r²SCAN+U predicts that LiMnVO4 (space group Cmcm) has a ΔEf of -2.38 eV atom⁻¹.

hybrid DFT (HSE06) gives LuSnSbO6 (space group P2_1/c) a volume of 12.3 Å3/atom.

DFT (r2SCAN) gives the (01-11) surface of Lu2O2S (space group P-3m1) an E_surf of 0.87 J m⁻².

r²SCANh predicts that AgAlTeS (space group Cc) has a magnetic moment of 0.00 Bohr magnetons per atom.

DFT (r2SCAN) gives BaGaAlO4 (space group C2) a CBM effective mass of 0.44 m₀.

r²SCAN+U predicts that Rb5GdMo4O16 (space group P2/m) (remark: without scattering by spins) has a lattice thermal conductivity along the a axis at 300 K from the Boltzmann transport equation with r2SCAN+U of 0.65 W/(m K), a lattice contribution to the thermal conductivity along b at 300 K (Peierls–Boltzmann equation, r2SCAN with a Hubbard U correction) of 0.71 W/(m K), a phonon thermal conductivity in the c direction at 300 K from the BTE with r2SCAN+U force constants of 0.71 W/(m K), a lattice thermal conductivity along the most conductive direction at 300 K (BTE, r2SCAN+U) of 0.71 W/(m K) and an orientation-averaged κph at 300 K with all elements monoisotopic (Boltzmann transport, r2SCAN with a Hubbard U correction) of 0.69 W/(m K).

DFT (r2SCAN) gives Sc2Zr5O13 (space group R3) a calculated direct band gap of 4.46 eV.

r²SCAN+rVV10 gives Cu3TaTeS3 (space group R3m) a ρ_calc of 5.75 g/cm^3, an energy above the lowest-energy combination of other phases of 9 meV/atom and a cohesive energy (E_coh) of 4.66 eV atom⁻¹.

a calculation of effective masses (r²SCAN on HSE06+D3's structure, without spin-orbit coupling) gives SiSe2 (space group I-42d) a magnitude of the exchange splitting of the conduction band edge of 0.00 eV, an interband spacing to the next-higher band at the electron band edge of 0.81 eV, a minimum energy spacing between the highest and second-highest valence bands near the band edge of 0.29 eV, an effective hole mass mh* along the direction of smallest mass of 0.97 m₀, a maximum eigenvalue of the hole effective-mass tensor of 1.10 m₀ and a splitting between the spin-up and spin-down valence band maxima of 0.00 eV.

DFT (r2SCAN) predicts that Ti3Pd4(110) surface (space group I4/mmm) has an E_surf of 1.61 J m⁻².

DFT (r2SCAN) gives CaMn2Bi2 (space group P-3m1) a calculated direct band gap of 0.94 eV.

r²SCAN+rVV10 gives the (10-1) surface of Pr3SnTe2 (space group C2/c) a work function of 3.35 eV.

DFT (r2SCAN) gives In5Bi2Te (space group Cm) a phonon-limited resistivity at 300 K along the most conductive direction (r2SCAN) of 45.17 μΩ·cm.

HSE06+D3 gives ilmenite-type MgGeO3 a calculated direct band gap of 6.38 eV, a calculated electronic band gap Eg with SOC included of 6.25 eV, a ρ_calc of 5.09 g/cm^3 and an energy above the lowest-energy combination of other phases of -3 meV/atom. When MgGeO3 (R-3) is measured, the density is 4.97 g/cm³ (ilmenite). When MgGeO3 (Pbca) is measured, the optical gap is 5.68 eV (polycrystal, 295 K, diffuse reflectance).

r²SCAN+rVV10 gives MgCd3Te4(001) surface (space group Amm2) an E_surf of 0.46 J m⁻².

DFT (r2SCAN) gives Mg5NiPt6 (space group Immm) (remark: the magnetic order is undecided) a magnetic moment of 0.00 Bohr magnetons per atom.